Computed values

crystal	symmetry	system	method	calculated smallest direct gap [eV]	experiment
(11-20)-oriented ordered In0.2Ga0.8P surface	R3m, #160	5.9 Å film	HSE06	1.294	-
Ca4InSb	P4/mmm, #123	-	PBEsol	0.286	-
(001)-oriented Al2GeO5 surface	Cmcm, #63	9.4 Å film	r2SCAN	4.675	-
(010)-oriented O2Ta surface	P2_1/c, #14	9.6 Å film	HSE06	1.522	O2Ta (P42/mnm): band gap 0.3 eV (film, spectroscopic ellipsometry)
(010)-oriented AgGaS3Zn surface	Cm, #8	5.7 Å film	HSE06	2.991	-
(11-20)-oriented Br3InSn surface	R3c, #161	4.0 Å film	HISS	3.976	-
(11-20)-oriented ordered AlP0.25As0.25Sb0.5 surface	P3m1, #156	8.3 Å film	HISS	2.039	-
AlPo2Tl	I4/mcm, #140	-	HSE12	0.558	-
InAs	P42/mnm	(001) surface, 10.8 Å film	HSEsol	0.809	bulk InAs (zinc blende, F-43m): band gap 0.36 eV
Hg4ZnSe2Te3	R3m	(11-20) surface, 4.4 Å film	HSE06	2.098	-
Bi2O4Sr	R-3m, #166	two-dimensional structure, 1 layer	LAK	3.675	-
Al3As5B2	I-4m2, #119	-	LDA	0.638	-